First-principles data

Compound  Symmetry  System  Theory  Remark  Result  experimental value
La3Mg4Lu  P4/mmm  +1.5% biaxial strain in the (001) plane  r2SCAN  -  lattice constant a 3.943 Å; lattice constant c 15.56 Å; density 4.728 g/cm³; mean distance to the nearest neighbour 3.373 Å; shortest distance from La to its first shell of neighbours 3.433 Å; longest distance from La to its first shell of neighbours 4.014 Å  -
Ta2NbSiC4  P3m1  -  r2SCAN  -  volume 13.1 Å³/atom  -
CaCd  Fd-3m, #227  -  TPSS  doubtful: it includes the strain energy of another functional's geometry  energy relative to the Pnma structure 74.16 meV/atom  -
Ca3HfRh8  P3m1, #156  -  MACE-MPA-0 (machine-learned potential)  -  formation energy -0.47 eV/atom  -
VFeNi2  P4/mmm, #123  under biaxial strain of +1% in the (001) plane, other dimensions fixed  r2SCAN  doubtful  density of states within about 0.2 eV of the Fermi level 0.658 states/eV per atom; mean Fermi velocity 2.041 10⁵ m/s; spin polarisation near the Fermi level -89.95 %; largest spin moment on one atom 2.742 μB  -
Mn5Si2Al  I4/mmm, #139  -  PBEsol  -  bulk modulus 202 GPa  -
MoW3S7Te  P3m1, #156  -  HSE06+D3(BJ)  -  computed smallest direct gap 1.342 eV; hole mass (harmonic mean over directions) 1.075 m_e  -
La2CoCrO6  R-3, #148  -  vdW-DF-C09  -  largest spin moment on one atom 2.365 μB  -
Ti2MoSe2Te4  P3m1, #156  lattice fixed to that of Ta2MoSe2Te4  r²SCAN+rVV10  -  density of states within about 0.2 eV of the Fermi level 0.271 states/eV per atom  -
Ta2Co  I4/mcm  -  TM  doubtful: the average over energy may be far from the value at the Fermi level itself, and can even change the other way  density of states within about 0.2 eV of the Fermi level 0.868 states/eV per atom  -
V2Pt3  Immm  +1.5% biaxial strain in the (100) plane  PBEsol  -  density of states within about 0.2 eV of the Fermi level 0.820 states/eV per atom; energy relative to the unstrained cell 10.91 meV/atom; mean in-plane stress, positive in tension 8.169 GPa  -
TaV5Rh2  P-4m2, #115  -2% (001) biaxial strain  r2SCAN  -  energy relative to the unstrained cell 18.62 meV/atom; mean in-plane stress, positive in tension -10.66 GPa  -
Ti7Mn2  C2/m, #12  +0.8% (001) biaxial strain  r2SCAN  -  lattice constant a 10.16 Å; lattice constant b 3.065 Å; lattice constant c 9.546 Å; density 5.263 g/cm³; mean distance to the nearest neighbour 2.536 Å; shortest distance from Ti to its first shell of neighbours 2.488 Å  -
palmierite-type Sr3V2O8  -  under biaxial strain of +3% in the (0001) plane, other dimensions fixed  r²SCAN-L  -  computed smallest direct gap 3.923 eV  unstrained Sr3V2O8 (R-3m): band gap 3.75 eV (powder, UV-vis diffuse reflectance)
SbAlCl6  C2/m, #12  -0.5% (010) biaxial strain  rev-vdW-DF2  -  computed smallest direct gap 3.131 eV  -
SrMg2Ir4Si4  I-42m, #121  pressure: 5 GPa  PBEsol  -  volume 17.2 Å³/atom  -
Sc3Au2Ga4  C2/m  -  SevenNet-0 (machine-learned potential)  -  bulk modulus 88 GPa  -
Mo5Ni4  I4/mmm, #139  -1% [110] uniaxial strain  r2SCAN  -  mean transverse strain 0.413 %  -
UCoGa5  P4/mmm, #123  +1% [001] uniaxial strain  PET-OMat-S (machine-learned potential)  -  energy relative to the unstrained cell 0.755 meV/atom; uniaxial stress, positive in tension 1.373 GPa  -
Si2H7NS  Cc  -  rVV10  doubtful  hole mass (harmonic mean over directions) 1.853 m_e  -
Ti2TeSe6  C2/m, #12  -  rev-vdW-DF2  -  volume 24.4 Å³/atom  -
Hf4Fe3Co  P4/mmm, #123  -  HSE06  doubtful: the cell isn't fully relaxed  density of states within about 0.2 eV of the Fermi level 0.415 states/eV per atom; spin polarisation near the Fermi level -8.58 %; largest spin moment on one atom 2.383 μB  -
Ni3Mg  I4/mmm, #139  lattice fixed to that of Pd3Mg  TM  -  magnetic moment 0.40 μB/atom  -
PdS6Br2  P-1  +0.5% uniaxial strain along [001]  r²SCAN+rVV10  -  electron effective mass 1.23 m_e  -
Sc2OS2  P4/nmm, #129  -  HSE06  -  computed band gap 0.51 eV  -
Li5HF4  C2/m  -  HSE06  -  computed smallest direct gap 7.926 eV  -
Fr2NiF6  Fm-3m, #225  -0.75% (001) biaxial strain  BEEF-vdW  -  hole mass (harmonic mean over directions) 3.778 m_e  -
V5Zn2Al  I4/mmm, #139  -  BEEF-vdW  -  density of states within about 0.2 eV of the Fermi level 0.972 states/eV per atom  -
Mn5Ni  Amm2, #38  -  SevenNet-0 (machine-learned potential)  -  formation energy 0.02 eV/atom  -
C14H24Ge2  C2/m, #12  pressure: 1 GPa  HSE06+D3  -  computed band gap 5.61 eV  -
AuCu2GaTe4  Pmm2, #25  -  r2SCAN  -  density of states within about 0.4 eV of the Fermi level 0.532 states/eV per atom; energy relative to the I-42m order 4.503 meV/atom  -
CdMg3S3Te  R3m  -  PBEsol  -  bulk modulus 52 GPa  -